Calculated properties

Task: estimate the DFT-PBEsol result for Ba1 O6 Sr1 V2 (space group P6̄m2, No. 187) (collinear AFM, moments changing sign from one (0001) plane to the next) (remark: doubtful: the cell may not be fully relaxed).
Answer: cell volume per atom 12.8 Å³ per atom

Task: estimate the PET-OMat-S (machine-learned potential) result for Mg1 O8 Si1 V2 (space group Amm2, No. 38).
Answer: cell volume per atom 11.4 Å³ per atom

Task: estimate the SevenNet-0 (machine-learned potential) result for CdHgZn2S4 (space group P3m1) (-1.2% biaxial strain in the (0001) plane).
Answer: cell volume per atom 22.9 Å³ per atom

Task: estimate the optB88-vdW result for Ge3 La1 Rh1 (space group I4mm, No. 107) (+1.5% (110) biaxial strain).
Answer: cell volume per atom 21.3 Å³ per atom

Q: What does DFT-PBEsol give for ordered Sn₀.₂₅Ge₀.₇₅Te (space group C2/m, No. 12) (ε_[001] = -1.6%, uniaxial)?
A: The cell volume per atom is 26.7 Å³ per atom.

Task: estimate the DFT-PBE result for Mn3 Rh4 Si3 (space group Cmc2₁, No. 36).
Answer: cell volume per atom 13.9 Å³ per atom

Q: What does DFT-PBE give for YGa3 (space group Pm-3m)?
A: The cell volume per atom is 19.6 Å³ per atom.

Q: What does rev-vdW-DF2 give for O12 S3 Sn2 (space group R3̄, No. 148) (-2% (0001) biaxial strain)?
A: The cell volume per atom is 14.4 Å³ per atom.

Q: What does DFT-PBEsol give for Ag1 Au1 In2 Pd2 (space group P3m1, No. 156) (+0.8% (112̄0) biaxial strain)?
A: The cell volume per atom is 17.2 Å³ per atom.

Q: What does PW91 give for Ga1 In1 P1 Sb1 (space group R3m, No. 160)?
A: The cell volume per atom is 28.6 Å³ per atom.

Q: What does rVV10 give for B3 Sb4 Sc1 (space group Imm2, No. 44) (pressurized to 3 GPa)?
A: The cell volume per atom is 21.3 Å³ per atom.

Task: estimate the DFT-PBEsol result for ordered Cd₀.₂₅Hg₀.₇₅Te (space group P4̄m2, No. 115).
Answer: cell volume per atom 34.6 Å³ per atom

Q: What does DFT-PBEsol give for ordered AlP₀.₄As₀.₆ (space group Imm2, No. 44)?
A: The cell volume per atom is 21.9 Å³ per atom.

Task: estimate the PET-OMat-S (machine-learned potential) result for Ag2 Cs3 K1 Sb2 (space group Pm, No. 6).
Answer: cell volume per atom 42.0 Å³ per atom

Task: estimate the MACE-MPA-0+D3(BJ) (machine-learned potential) result for As2 Ga4 In1 P3 (space group R3m, No. 160) (-2% (101̄0) biaxial strain).
Answer: cell volume per atom 21.8 Å³ per atom

Q: What does PET-OMat-S (machine-learned potential) give for Li2 Nb1 O6 Ta1 (space group P4/m, No. 83)?
A: The cell volume per atom is 11.7 Å³ per atom.

Q: What does DFT-PBEsol give for lanthanum zirconium oxide pyrochlore (ε_[111] = -0.5%, uniaxial)?
A: The cell volume per atom is 14.0 Å³ per atom.
Experimentally, unstrained La2Zr2O7 (Fd-3m) has a volume of 14.26 Å³/atom (diffraction).

Task: estimate the PW91 result for B2 TiRu (space group Pm-3m) (+2.4% uniaxial strain along [110]).
Answer: cell volume per atom 14.8 Å³ per atom
When unstrained TiRu (Pm-3m) is measured, the volume is 14.42 Å³/atom (diffraction).

Q: What does SCAN give for rhombohedral Sb (space group R-3m)?
A: The cell volume per atom is 30.0 Å³ per atom.
In experiments on it, the volume is 30.21 Å³/atom (299 K, diffraction).

Q: What does rev-vdW-DF2 give for Ga1 Ge2 Sb1 Te5 (space group P3m1, No. 156) (+1.5% (0001) biaxial strain)?
A: The cell volume per atom is 28.7 Å³ per atom.

Q: What does DFT-r2SCAN give for Al1 Co7 Mo3 Nb2 (space group R3m, No. 160) (remark: doubtful)?
A: The cell volume per atom is 13.2 Å³ per atom.

Task: estimate the DFT-PBEsol result for Ge1 Ni2 Pd1 Si2 (space group P4mm, No. 99) (pressurized to 4 GPa).
Answer: cell volume per atom 12.4 Å³ per atom

Q: What does PET-OMAD-S (machine-learned potential) give for Al1 Bi2 O6 Sc1 (space group P4/mmm, No. 123) (pressurized to 1.5 GPa)?
A: The cell volume per atom is 11.7 Å³ per atom.

Q: What does DFT-PBE give for ordered Sn₀.₂₅Si₀.₇₅O₂ (space group Immm, No. 71) (-1.5% (010) biaxial strain)?
A: The cell volume per atom is 8.9 Å³ per atom.